First-principles data

crystal; symmetry; system; functional; remark; result; measured
Zn4SSe2Te; P-4m2, #115; -; DFT-LDA; doubtful: it includes the strain energy of another functional's geometry; formation energy per atom -0.63 eV per atom; -
ilmenite TiNiO3; -; uniaxially strained by +1% along [0001]; HSE; -; "maximum atom-resolved spin moment 1.722 μ_B; strain energy per atom 0.769 meV atom⁻¹; applied uniaxial stress (σ > 0 for tension) 2.429 GPa"; unstrained TiNiO3 (trigonal, R-3): ordered moment 2.2 μB (for Ni, 4.2 K)
NaNbO3; Pm-3m; at 2 GPa; WC; -; V/N 12.2 Å³/atom; NaNbO3 (Pm-3m) at ambient pressure: volume 12.24 Å³/atom (diffraction)
Sn4Se3SC4N4F4; Pm; +1.5% biaxial strain in the (001) plane, other dimensions held; B3PW91; -; calculated E_gap 3.73 eV; -